Calculated properties

K4ZnBiAs [R3m, rhombohedral], -1% equibiaxial strain in (10-10) | optB88-vdW | theoretical band gap 0.45 eV
InN | GGA-PBE | lowest optical phonon at the zone centre (negative if imaginary) 83.93 cm⁻¹
CuAu-ordered CuInSe2 | DFT-LDA (remark: doubtful: it includes the strain energy of another functional's geometry) | energy relative to the I-42d structure 2.65 meV/atom
ordered In0.5Ga0.5N [P3m1, trigonal] | r2SCAN meta-GGA (remark: doubtful: it includes the strain energy of another functional's geometry) | formation energy -0.28 eV per atom
IrSn4 [Ccce, orthorhombic], +1.5% equibiaxial strain in (001) | r2SCAN meta-GGA | density of states within about 0.2 eV of the Fermi level 0.350 states/eV per atom | mean in-plane stress, positive in tension 2.235 GPa
TiTa [R-3m, rhombohedral] | GGA-PBE | volume 18.1 Å³ per atom
HfSi2 [Fm-3m, cubic] | r2SCAN meta-GGA | volume 20.2 Å³ per atom; vs experiment: HfSi2 (Cmcm): volume 16.23 Å³/atom (diffraction)
PtSeTe [P3m1, trigonal], -3.6% equibiaxial strain in (10-10) | optB88-vdW | density of states within about 0.2 eV of the Fermi level 0.352 states/eV per atom | energy relative to the unstrained cell 18.47 meV/atom | mean in-plane stress, positive in tension -3.683 GPa
rock-salt ZnTe | r2SCAN meta-GGA | volume 23.4 Å³ per atom; vs experiment: ZnTe (F-43m): volume 28.22 Å³/atom (diffraction)
Cr3GaB4 [Pmmm, orthorhombic], +2.4% equibiaxial strain in (001) | revTPSS | volume 8.8 Å³ per atom
MnBi [P63/mmc, hexagonal], 1.5 GPa | GGA-PBEsol | lattice constant a 4.186 Å | lattice constant c 5.587 Å | density 10.34 g/cm³ | mean distance to the nearest neighbour 2.792 Å | shortest distance from Bi to its first shell of neighbours 2.792 Å | longest distance from Bi to its first shell of neighbours 2.792 Å; vs experiment: MnBi (NiAs type, P63/mmc) at ambient pressure: a = 4.27, c = 6.15 Å, density 9040 kg/m³
CdHgS2 [R3m], +1% uniaxial strain along [11-20] | HSE06@PBE | theoretical band gap 0.95 eV
AgCu2Sb [P3m1, trigonal], [11-20] axis strained uniaxially by +1.5% | MACE-MPA-0 (machine-learned potential) | volume 17.6 Å³ per atom
MgCd2ZnO4 [Pm, monoclinic] | PBE0 | theoretical band gap 2.74 eV
MgMnGe [P4/nmm, tetragonal], [001] axis strained uniaxially by -2.25% | WC | density of states within about 0.2 eV of the Fermi level 0.585 states/eV per atom | spin polarisation near the Fermi level -24.80 % | largest spin moment on one atom 2.064 μB; vs experiment: unstrained MgMnGe (P4/nmm): ordered moment 2.9 μB (powder, for Mn, 2 K, neutron diffraction)
Fe6PtNi [P4/mmm, tetragonal], (001) in-plane biaxial strain of +2%, no out-of-plane cell relaxation | optB88-vdW | magnetic moment 2.15 μB per atom